Calculated properties

Q: What does DFT (PBEsol) give for AlInPAs (space group No. 160)?
A: The volume is 24.0 Å³/atom.

Task: estimate the DFT (PBEsol) result for BaPd2CSe (space group P4mm).
Answer: volume 18.8 Å³/atom

Task: estimate the DFT-LDA result for SiSn (space group Fm-3m).
Answer: volume 21.2 Å³/atom

Task: estimate the DFT (PBEsol) result for Ni2Ge (space group P63/mmc).
Answer: volume 11.4 Å³/atom

Q: What does MACE-MPA-0 (machine-learned potential) give for AlGaO3 (space group No. 221)?
A: The volume is 10.2 Å³/atom.

Q: What does MACE-MPA-0 (machine-learned potential) give for Ga2InYO6 (space group No. 164)?
A: The volume is 12.4 Å³/atom.

Q: What does CHGNet 0.3.0 (machine-learned potential) give for WVTi2Si8 (space group No. 21) ((001) plane strained biaxially by -1%)?
A: The volume is 13.5 Å³/atom.

Q: What does DFT (PBEsol) give for AlLiPF (space group No. 186)?
A: The volume is 13.3 Å³/atom.

Q: What does rev-vdW-DF2 give for α-tin(II) selenide?
A: The volume is 27.4 Å³/atom.
Experimentally, SnSe (Fm-3m) has a volume of 27.27 Å³/atom (diffraction).

Task: estimate the DFT (PBE) result for MgLa2TiO6 (space group P21/c).
Answer: volume 12.5 Å³/atom
When it is measured, the volume is 12.10 Å³/atom (diffraction).

Task: estimate the rigid-ion Morse (force field) result for SnSi3O8 (space group No. 156).
Answer: volume 19.6 Å³/atom

Q: What does PBE+D3(BJ) give for SiCO4 (space group No. 65) (under 8 GPa pressure)?
A: The volume is 7.1 Å³/atom.

Q: What does DFT (PBE) give for TaScAl2O7 (space group No. 65)?
A: The volume is 11.0 Å³/atom.

Task: estimate the DFT (r2SCAN) result for NbTa3 (space group No. 65).
Answer: volume 18.1 Å³/atom

Q: What does DFT (PBEsol) give for WSnO5 (space group No. 8) ((001) plane strained biaxially by +1.5%)?
A: The volume is 13.0 Å³/atom.

Task: estimate the DFT (PBE) result for MgZnO2 (space group P-1).
Answer: volume 9.9 Å³/atom

Task: estimate the DFT (r2SCAN) result for PtHfSe2Te2 (space group No. 10) (under 1.5 GPa pressure).
Answer: volume 25.4 Å³/atom

Task: estimate the DFT-LDA result for Ba3Zr2SnO9 (space group Cmmm) (at 10 GPa).
Answer: volume 13.5 Å³/atom

Task: estimate the DFT (PBE) result for MgSnN2 (space group P3m1).
Answer: volume 14.4 Å³/atom

Task: estimate the PET-OMAD-S (machine-learned potential) result for Al2Ga2ScN5 (space group No. 160).
Answer: volume 11.6 Å³/atom

Task: estimate the DFT (PBEsol) result for Ni3Sb2PCl (space group No. 5) (-2% uniaxial deformation along [001]).
Answer: volume 16.4 Å³/atom

Q: What does PBE+D4 give for bismuth antimonide (BiSb) (space group No. 216)?
A: The volume is 43.4 Å³/atom.

Task: estimate the rev-vdW-DF2 result for Ge2BiGaTe5 (space group No. 156) (10% unlike-species pairs, P3m1 ordering).
Answer: volume 29.1 Å³/atom

Q: What does MACE-MPA-0 (machine-learned potential) give for Co5PdGeSi5 (space group No. 25)?
A: The volume is 11.9 Å³/atom.

Task: estimate the DFT (r2SCAN) result for Sr4Cl5F3 (space group No. 215).
Answer: volume 24.4 Å³/atom

Task: estimate the DFT (PBE) result for HgCdSTe (space group No. 25).
Answer: volume 31.2 Å³/atom

Task: estimate the PET-OMat-S+D3(BJ) (machine-learned potential) result for bridgmanite (magnesium metasilicate) (space group No. 62).
Answer: volume 8.2 Å³/atom
Experiment gives it a volume of 8.13 Å³/atom (diffraction).

Q: What does MACE-MPA-0 (machine-learned potential) give for SnAu5 (space group No. 155)?
A: The volume is 19.0 Å³/atom.
In experiments on it, the volume is 17.88 Å³/atom (diffraction).

Task: estimate the DFT (PBE) result for SrBaGe2O6 (space group No. 123).
Answer: volume 12.0 Å³/atom

Task: estimate the PW91 result for OsTiSr2S6 (space group No. 87).
Answer: volume 21.0 Å³/atom

Q: What does DFT (PBE) give for MnNiGeSn (space group No. 216)?
A: The volume is 16.8 Å³/atom.

Task: estimate the PET-OMat-S (machine-learned potential) result for InGa3Al2P2As4 (space group P1) (-1% uniaxial strain along [100]).
Answer: volume 23.4 Å³/atom